cubic Bi4Ir6O19 in I23, #197 by r²SCAN -> mean atomic volume 12.6 Å³/atom
stannite Cu2ZnSiS4 in I-42m by HSE -> mean atomic volume 18.3 Å³/atom [measured: Cu2ZnSiS4 (Pmn21): volume 18.26 Å³/atom (296 K, diffraction)]
orthorhombic Sr3Pt3Zn in Cmcm, #63 by r2SCAN+rVV10 -> mean atomic volume 24.1 Å³/atom
ScNiBC in P4/nmm by GGA-PBEsol -> mean atomic volume 10.4 Å³/atom
TlAgHgSe3 in Cm by r2SCAN+rVV10 -> mean atomic volume 28.8 Å³/atom
orthorhombic TaAlGe in Fdd2, #43 by r²SCAN -> mean atomic volume 16.0 Å³/atom
Sr2Cu3O5 in Cmmm by r2SCAN+U -> mean atomic volume 13.2 Å³/atom
tetragonal CuMg2InS4 in I-42m, #121 by HSE06+D3 -> mean atomic volume 21.2 Å³/atom
monoclinic SiSeS in P2_1/c, #14 by r2SCAN+D4 -> mean atomic volume 24.9 Å³/atom
HfTi2N4 in Cmcm by r2SCAN+rVV10 -> mean atomic volume 10.2 Å³/atom
tetragonal CuZn2AlS4 in I-42m, #121 by r²SCAN -> mean atomic volume 19.0 Å³/atom
orthorhombic GaAsSe3 in Cmc2_1, #36 by HSE06+D3 -> mean atomic volume 21.5 Å³/atom
trigonal MgNiTe2 in P-3m1, #164 by r²SCAN -> mean atomic volume 23.1 Å³/atom
orthorhombic Rb3Tl3Bi2 in Cmcm, #63 by r²SCAN -> mean atomic volume 45.0 Å³/atom
orthorhombic Ca3Au2Bi in Pnma, #62 by r2SCAN+rVV10 -> mean atomic volume 27.2 Å³/atom
orthorhombic Zr4AlN2 in Cmcm, #63 by r²SCAN -> mean atomic volume 16.4 Å³/atom
tetragonal HgCdSn2Sb4 in I-4, #82 by r2SCAN+rVV10 -> mean atomic volume 34.4 Å³/atom
hexagonal ScZrSn in P6_3/mmc, #194 by r²SCAN -> mean atomic volume 22.1 Å³/atom
Ac4BiTe3 in I4/mmm by r²SCAN -> mean atomic volume 38.5 Å³/atom
Hg4SeS3 in Pmn21 by r2SCAN+rVV10 -> mean atomic volume 26.4 Å³/atom
AgAl3As2Te2 in P-4m2 by r2SCANh -> mean atomic volume 26.5 Å³/atom
Ti5Mn7 in P-3m1, no spin by r²SCAN -> mean atomic volume 12.9 Å³/atom
orthorhombic SrAl2Se4 in Cccm, #66 by r2SCAN+rVV10 -> mean atomic volume 26.5 Å³/atom
trigonal NiVTe2 in P-3m1, #164 by r²SCAN -> mean atomic volume 21.2 Å³/atom
tetragonal ScCu2 in I4/mmm, #139 by r²SCAN -> mean atomic volume 14.8 Å³/atom
monoclinic LaYO2(O2) in P2_1/m, #11 by HSE -> mean atomic volume 14.1 Å³/atom
monoclinic AgCr(SO4)2 in C2/m, #12 by r2SCAN+U -> mean atomic volume 12.5 Å³/atom
rhombohedral PbHf(BO3)2 in R-3, #148 by r²SCAN -> mean atomic volume 12.3 Å³/atom
tetragonal CsHgIn6 in P4/mmm, #123 by r²SCAN -> mean atomic volume 30.6 Å³/atom
rhombohedral Ti4CuO2 in R-3m, #166 by r²SCAN -> mean atomic volume 12.2 Å³/atom
rhombohedral La3Pt4 in R-3, #148 by r2SCAN+D4 -> mean atomic volume 23.1 Å³/atom
hexagonal Mg2RuSi in P6_3/mmc, #194 by r2SCAN+rVV10 -> mean atomic volume 16.7 Å³/atom